| formula | symmetry | case | measured | theory | remark | result |
|---|---|---|---|---|---|---|
| SrHgPb | P63mc | - | - | LDA | - | mass per unit volume 9.75 g/cc; total density of states (TDOS) at E_F 0.14 per eV per atom |
| NaZn2GaO4 | I-42m | - | - | HSE06 | - | calculated band gap 3.4 eV |
| KNa3Cl4 | Pm-3m, no. 221 | - | - | r2SCAN | - | high-frequency dielectric constant 2.38 |
| thallium indium diselenide | R3m, no. 160 | - | TlInSe2 (I4/mcm): band gap = 1.22 eV (single crystal, 300 K, indirect) | HSE06 | - | calculated band gap 0.8 eV |
| strontium bromide iodide | Pnma, no. 62 | - | optical gap = 5.7 eV (78 K) | r²SCAN+rVV10 | - | calculated band gap 4.0 eV |
| KHf2(AsO4)3 | R-3c, no. 167 | - | - | r²SCAN+rVV10 | - | ΔE_f -2.3 eV per atom |
| delta-yttrium dihydride | - | - | formation enthalpy = -228 kJ/mol | r2SCAN | - | ΔE_f -0.8 eV per atom |
| Li2MgO2 | Pbcn, no. 60 | - | - | r2SCAN | - | cell volume per atom 10 Å³ per atom |
| Na7P5O16 | P1, no. 1 | - | - | r2SCAN | - | high-frequency dielectric constant 2.17 |
| Li4CdAs2 | R3m, no. 160 | - | - | r²SCAN+rVV10 | - | mass per unit volume 4.11 g/cc; cohesive energy per atom 2.70 eV per atom |
| Zr3Pb | I4/mmm, no. 139 | - | - | r2SCAN | - | intrinsic resistivity at 300 K 58 μΩ-cm |
| cesium dibromoiodide | R-3m, no. 166 | - | - | rev-vdW-DF2 | - | ΔE_f -1.0 eV per atom |
| Li2SiAs2 | I-42d, no. 122 | - | - | r²SCAN+rVV10 | - | mass per unit volume 3.27 g/cc; cohesive energy per atom 3.33 eV per atom |
| YIrC | P213, no. 198 | - | - | r2SCAN | - | ΔE_f -0.5 eV per atom |
| α-bismuth tantalate | - | - | BiTaO4 (phase not stated): density = 9.149 g/cm³ (from XRD lattice parameters) | r2SCAN | - | mass per unit volume 9.06 g/cc; energy above the convex hull of competing phases -32 meV atom⁻¹; cohesive energy per atom 6.03 eV per atom |
| zirconium titanate | Pnc2, no. 30 | - | ZrTiO4 (ordered (low-temperature form)): static permittivity = 38.3 (ceramic, at 8.7 GHz, 94% dense, slow cooled, cation-ordered) | r2SCAN | - | static dielectric constant ε_0 38 |
| Be2BrF3 | Ama2, no. 40 | - | - | HSE06 | - | calculated band gap 6.7 eV |
| YPdIn | P-62m, no. 189 | - | - | r2SCAN | - | ΔE_f -0.9 eV per atom |
| NbRuB | P-62m, no. 189 | - | - | r2SCAN | the magnetic order is undecided | net magnetic moment μ 0.0 Bohr magnetons per atom |
| dipotassium diselenide | P63/m, no. 176 | - | - | r2SCAN | - | mass per unit volume 2.90 g/cc; energy above the convex hull of competing phases 34 meV atom⁻¹; cohesive energy per atom 2.77 eV per atom; total density of states (TDOS) at E_F 0.39 per eV per atom |
| iridium trioxide | Cmcm, no. 63 | - | - | vdW-DF3-opt2 | - | mass per unit volume 8.30 g/cc; energy above the convex hull of competing phases 170 meV atom⁻¹; total density of states (TDOS) at E_F 0.88 per eV per atom |
| Lu2InH2 | I4/mmm, no. 139 | - | - | r2SCAN | - | mass per unit volume 9.67 g/cc; energy above the convex hull of competing phases -40 meV atom⁻¹; cohesive energy per atom 3.83 eV per atom; total density of states (TDOS) at E_F 0.22 per eV per atom |
| BiAl2S4 | P4/nnc, no. 126 | - | - | r2SCAN | - | net magnetic moment μ 0.0 Bohr magnetons per atom |
| PdIn | Pm-3m | wavelength: 800, thickness: 10 | - | PBEsol, for the best-conducting or the mean polarisation | - | energy of the lowest-lying plasmon mode for the most conducting or the mean polarization 11.21 eV |